DFT results

Crystal  Space group  Case  Theory  Remark  Result  experiment
attack of OH⁻(aq) that breaks the Sn–O bond of Sn(OH)3-OSi(OH)3 (a cluster representing tin silicate)  -  extra explicit H2O: 3, etchant: 1 mol/L, reaction type: hydrolysis  PBE0-D3(BJ)/SMD//B3LYP-D4  this method missed its lab check; no saddle was found, so a constrained structure stands in for it; includes the metal's uptake of water; the metal may hold too few waters; forms with a further bridge, which can be much lower, were left out  G(TS) − ΣG(isolated reactants) for Sn–O bond cleavage at 25 °C -59.8 kJ mol⁻¹  -
HfO2 with an amorphous structure  -  reaction Hf-O + CH3OH → Hf-OCH3 + H-O of one molecule with one Hf-O bond, at one 2.17 Å bond picked as typical, with the attacked Hf bonded to 7 O, and the leaving O to 4 Hf at angles of 101°, 106° and 130° to the bond, with the molecule beside it, before it reacts  r2SCAN+rVV10  a learned potential made the glass; other bonds change too  r(Hf_attacked–O_leaving) 2.16 angstrom; distance between the attacked Hf and the O of the molecule 2.07 angstrom; separation between the incoming molecule's O and the transferred H 1.06 angstrom; leaving O–transferred H separation 3.71 angstrom  -
non-crystalline In-Ga oxide of metal composition In:Ga = 2:1  -  O atom (bonded to 3 In and 1 Ga; 3.15 Å from the defect) at interstitial H (charge +1; as a hydroxyl; nearest metals Ga at 2.4 Å, In at 2.4 Å, Ga at 2.6 Å, Ga at 2.6 Å and In at 2.8 Å)  HSE06 on r2SCAN geometries  such values missed their lab check; a learned potential made the glass; includes a lasting rearrangement of the glass  oxygen-17 quadrupolar coupling C_Q -3.46 MHz  -
hcp Ru(11-20) with one adsorbed Si atom per cell  -  80 Å² surface cell  r2SCAN  -  mean Ru-Si bond length between added atoms and substrate 2.48 angstrom  -
InCa2  #62  lattice parameters b < a < c  r2SCAN  -  cell parameter a 7.244 angstrom; lattice constant b 5.364 angstrom; cell parameter along the c axis 9.922 angstrom  a = 7.275, b = 5.371, c = 9.99 Å (diffraction, on the paper's own axes)
the aqueous equilibrium [CeF5]²⁻ + H2O ⇌ [CeF5(OH)]³⁻ + H⁺  -  -  PBE0-D3(BJ)/SMD//B3LYP-D4 with no outer waters and a literature proton hydration energy  the same calculation in ωB97M-V/SMD missed its lab check; the method's mean absolute error on like measurements is 4.1 log units  −log₁₀ K_a (T = 25 °C) 22.3  -
gaseous CF2⁻  -  doublet, anion of: difluorocarbene  ωB97X-D3(BJ)  -  harmonic frequency 1 of 3 (lowest to highest) 498 1/cm; harmonic frequency 2 of 3 (lowest to highest) 736 1/cm; harmonic frequency 3 of 3 (lowest to highest) 906 1/cm  -
bare tungsten(110)  -  reaction MoOF4 → MoF4* + O*, cell footprint 1.13 nm²  rev-vdW-DF2//r2SCAN+rVV10  r2SCAN+rVV10 missed its lab check on barriers; a higher saddle may lie on the way  E_TS − E(separated reactants) -3.59 eV; highest energy barrier from a minimum lying on the path itself 0.13 eV  -